Q: What does AM05 give for an Ir_Os center in OsSbTe (P21/c, #14) (site fraction 1/16)?
A: The calculated largest Eg near the Fermi energy is 0.502 eV and the calculated E_LUMO − E_HOMO is 0.000 eV.

Q: What does r2SCAN meta-GGA give for a Ge_Zn center in zinc blende ZnSe (site fraction 1/16)?
A: The calculated largest Eg near the Fermi energy is 1.148 eV and the calculated E_LUMO − E_HOMO is 1.148 eV.
Measurements on undoped ZnSe (cubic, F-43m) find a band gap of 2.67 eV (300 K).

Q: What does MS-B86bl give for a (001) film of BaSnCuSe3 (about 9 Å thick (on the ordered crystal's own axes), with S for the outermost Se)?
A: The calculated energy gap is 0.00 eV.

Q: What does r2SCAN meta-GGA give for N substituting for S (site 2 of 4) in MnSb2S4 (P-1) (1 in 16) (remark: not the ground state)?
A: The net magnetic moment of the simulation cell (spin only) is 19 μB and the largest atomic spin magnetic moment is 4.437 μB.

Task: estimate the HSE06 hybrid DFT result for a Ga_Sn center in Chevrel-phase Mo6Se8Sn (site fraction 1/4) (remark: doubtful: the cell isn't fully relaxed).
Answer: substitutional energy 0.09 eV

Q: What does r2SCAN meta-GGA give for C2GaSnZr4 (P-6m2, #187)?
A: The formation energy per atom is -0.90 eV atom⁻¹.

Task: estimate the r2SCAN meta-GGA result for a sheet of AlSe.
Answer: ionization potential (IP) 5.51 eV

Task: estimate the DFT (PBEsol) result for a Mo_W center (site 2 of 2) in Co3Ru3W2 (P-6m2, #187) (site fraction 1/6).
Answer: electronic DOS in a window of about ±0.4 eV centered on the Fermi energy 0.935 states/eV per atom

Task: estimate the HSE06+D3 result for a sheet of Hf2SSe3 (P2/m) (1 layer).
Answer: electron affinity χ 4.89 eV

Q: What does r2SCAN meta-GGA give for CoRhTaZn (F-43m, #216)?
A: The electronic DOS in a window of about ±0.2 eV centered on the Fermi energy is 0.363 states/eV per atom, the Fermi velocity averaged over the Fermi surface is 3.241 10⁵ m/s, the electron spin polarization in an energy window around EF is 92.25 % and the largest atomic spin magnetic moment is 1.169 μB.

Task: estimate the r2SCAN+D3(BJ)-ATM+SOC result for the (100) face of Ag8In3 (C2/m, #12) (film 9.0 angstroms in thickness) (remark: doubtful: it includes the strain energy of another functional's geometry).
Answer: γ_surf 1.18 J m⁻²

Q: What does PBEsol+DMFT give for MnPtRh3 (P21/m, #11) (remark: not the ground state)?
A: The calculated energy gap is 0.00 eV.

Task: estimate the r2SCAN meta-GGA result for Cl5FSnTl2 (I4mm, #107).
Answer: average electron effective mass 0.55 m_0

Task: estimate the PET-OMAD-S (machine-learned potential) result for a V_Hf (q = 0) center in Hf2Pd9Sn (P4/mmm, #123) (relative to the pure elements, supercell of 24 atoms).
Answer: formation energy E_f 4.86 eV

Q: What does r2SCAN+SOC give for a Ga_B center in BY (R-3m, #166) (site fraction 1/14) (remark: doubtful: it includes the strain energy of another functional's geometry)?
A: The substitutional energy is 0.60 eV.

Task: estimate the optB88-vdW result for a Cd_Al center in AlB3CaO7 (Cmme, #67) (site fraction 1/4).
Answer: net magnetic moment of the simulation cell (spin only) 1 μB and largest atomic spin magnetic moment 0.209 μB

Q: What does OFR2 give for a Si_As center (site 1 of 3) in As3Ga5PSb (R3m, #160) (site fraction 1/12) (remark: doubtful: the moment doesn't fit the electron count, so bands are partly filled on this k-mesh)?
A: The net magnetic moment of the simulation cell (spin only) is 0.554 μB and the largest atomic spin magnetic moment is 0.046 μB.

Task: estimate the GAM result for Mg3HfNi4 (P4/mmm).
Answer: electronic DOS in a window of about ±0.2 eV centered on the Fermi energy 0.682 states/eV per atom

Q: What does PBEsol+DMFT give for a H_i (q = 0) center in barium aluminum niobate (P4/mmm, #123) (supercell of 30 atoms)?
A: The largest long-lived d-shell local moment in the paramagnetic state is 0.119 μB and the highest instantaneous on-site magnetic moment of the d electrons is 1.410 μB.

Q: What does MS1 give for an In_Si center in C4Hf2SiZr (P3m1, #156) (site fraction 1/4) (remark: doubtful: it includes the strain energy of another functional's geometry)?
A: The substitutional energy is 1.53 eV.

Q: What does r2SCAN meta-GGA give for the (100) face of In2O3Ti (Pnma, #62) (film 6.0 angstroms in thickness)?
A: The electron affinity χ is 2.78 eV.

Task: estimate the r2SCAN-L result for HfTa3SiGe (C2) (remark: doubtful: it includes the strain energy of another functional's geometry).
Answer: E_mix (ref. HfTa3Si2 and HfTa3Ge2, both Fmm2) 6.444 meV per atom

Q: What does PET-OMAD-S (machine-learned potential) give for Ir3Sn4 (R-3m, #166)?
A: The isotropic shear modulus μ (Hill approximation) is 48.96 GPa, the Hill-averaged Young's modulus is 131.9 GPa, the elastic stiffness coefficient c11 is 183.8 GPa, the elastic stiffness coefficient c12 is 128.1 GPa, the elastic stiffness coefficient c13 is 107.9 GPa and the elastic stiffness coefficient c33 is 239.6 GPa.

Q: What does HSE06 hybrid DFT give for a neutral vanadium-on-chromium antisite in CrTiV2 (P4/mmm, #123) (supercell of 32 atoms)?
A: The electronic DOS in a window of about ±0.4 eV centered on the Fermi energy is 1.010 states/eV per atom.

Q: What does HSE06 hybrid DFT give for a Cd_Ag center in silver thioaluminate (P3m1, #156) (site fraction 1/9)?
A: The calculated largest Eg near the Fermi energy is 2.445 eV and the calculated E_LUMO − E_HOMO is 0.000 eV.
In experiments on AgAlS2 (I-42d), the band gap is 3.19 eV (the energy of the direct band-edge exciton, at 300 K, by thermoreflectance spectroscopy, on a single crystal).

Q: What does vdW-DF-cx give for the (110) face of RuSc2Sn (P4/mmm, #123) (film 6.8 angstroms in thickness) (remark: doubtful)?
A: The electronic DOS in a window of about ±0.2 eV centered on the Fermi energy is 0.789 states/eV per atom.

Q: What does DFT (PBEsol) give for the (110) face of AsHSr (P21/m, #11) (film 12.6 angstroms in thickness)?
A: The ionization potential (IP) is 3.60 eV.

Task: estimate the MACE-MPA-0 (machine-learned potential) result for Ag3Au2CuIn8 (P1, #1).
Answer: transverse wave speed cT in a polycrystalline solid 1.194 km s⁻¹ and Debye temperature (elastic) 141.7 K

Q: What does r2SCAN meta-GGA give for AuPtSn4 (P4/mmm, #123)?
A: The length of lattice vector a is 4.662 Å, the c is 6.638 Å, the mass density is 9.980 g/cm³, the average distance from each atom to its closest neighbor is 2.841 Å and the smallest interatomic separation is 2.831 Å.

Q: What does r2SCAN+rVV10 give for the (311) face of L12 Fe3Pt (film 5.5 angstroms in thickness)?
A: The work function φ is 4.42 eV.

Q: What does MACE-MPA-0 (machine-learned potential) give for Ba2Zn2SeS3 (Pm)?
A: The formation energy per atom is -1.33 eV atom⁻¹.

Task: estimate the DFT (PBEsol) result for the (100) surface of Zr2Co2Al (Immm) (8.0 Å film).
Answer: electronic DOS in a window of about ±0.2 eV centered on the Fermi energy 1.015 states/eV per atom